First-principles data

formula & symmetry & method & result & experiment \\
\hline
monoclinic Sr$_{2}$Pt$_{2}$In & C2/c, No. 15 & DFT (PBE) & cell volume per atom 26 Å³ per atom & volume = 24.86 Å³/atom (diffraction) \\
spinel magnesium chromite & - & DFT (r2SCAN) & largest atom-resolved magnetic moment 2.41 Bohr magnetons; magnetization 0.00 T; energetic preference for ferromagnetism over the lowest-lying alternative ordering -38.3 meV per magnetic atom & ordered moment = 2.63 μB (for Cr, 4.2 K) \\